First-principles data

When scandium niobate (space group #115) (with the lattice vectors of YNbO4) is calculated with G0W0+BSE, the binding energy of the lowest direct exciton is 0.366 eV, the energy of the lowest bright exciton is 3.158 eV and the refractive index at 589 nm with excitons is 2.572. We ran HSE06+BSE on YLu2TaO7 (space group #63) (remark: doubtful) and found that its binding energy of the lowest direct exciton is 0.658 eV and its refractive index at 589 nm with excitons is 2.083. We ran HSE06+BSE on Ba3CaPb2O8 (space group #164) and found that its binding energy of the lowest direct exciton is 0.634 eV, its energy of the lowest bright exciton is 2.798 eV and its refractive index at 589 nm with excitons is 2.188. When La2AlInO6 (space group #148) (with the lattice vectors of La2ScAlO6) is calculated with G0W0+BSE (remark: doubtful), the binding energy of the lowest direct exciton is 0.578 eV, the energy of the lowest bright exciton is 6.187 eV, the onset of strong absorption (10 per μm) is 6.027 eV, the reflectance at 589 nm is 12.62 % and the refractive index at 589 nm is 2.102. We ran HSE06+BSE on C8H10 (space group P21/c) (at 4 GPa) and found that its binding energy of the lowest direct exciton is 1.353 eV and its refractive index at 589 nm with excitons is 1.923. When phosphorus (space group #166) (uniaxial strain ε = +1.2% along [0001]) is calculated with HSE06+BSE, the binding energy of the lowest direct exciton is 0.837 eV, the energy of the lowest bright exciton is 3.574 eV and the refractive index at 589 nm with excitons is 2.341. Experiment gives P (Cmce) an exciton binding of 0.0097 eV (at 12 K, by infrared magneto-reflection, on a single crystal). Experiment gives unstrained P (yellow, I-43m) a refractive index of 2.1168. When Rb2SnH5F (space group #107) (uniaxial strain ε = +2.25% along [100]) is calculated with HSE06+BSE, the binding energy of the lowest direct exciton is 0.934 eV. When CB4Cl6O (space group R3m) is calculated with HSE06+BSE, the binding energy of the lowest direct exciton is 2.482 eV, the energy of the lowest bright exciton is 3.156 eV and the refractive index at 589 nm with excitons is 1.817. When sulfur trioxide (space group #14) is calculated with HSE06+BSE, the binding energy of the lowest direct exciton is 2.212 eV, the energy of the lowest bright exciton is 5.838 eV and the refractive index at 589 nm with excitons is 1.702. When Si2H7NS (space group Cc) is calculated with HSE06+BSE, the binding energy of the lowest direct exciton is 0.547 eV and the refractive index at 589 nm with excitons is 2.126. We ran G0W0+BSE on δ-potassium hexafluoroaluminate and found that its binding energy of the lowest direct exciton is 1.740 eV and its refractive index at 589 nm with excitons is 1.386. In the lab, K3AlF6 (I41/a) shows a refractive index of 1.377 (at 589 nm). When strontium titanate (space group #161) is calculated with HSE06+BSE, the binding energy of the lowest direct exciton is 0.470 eV and the refractive index at 589 nm with excitons is 2.491. In experiments on SrTiO3 (cubic, Pm-3m), the refractive index is 2.41 (298 K).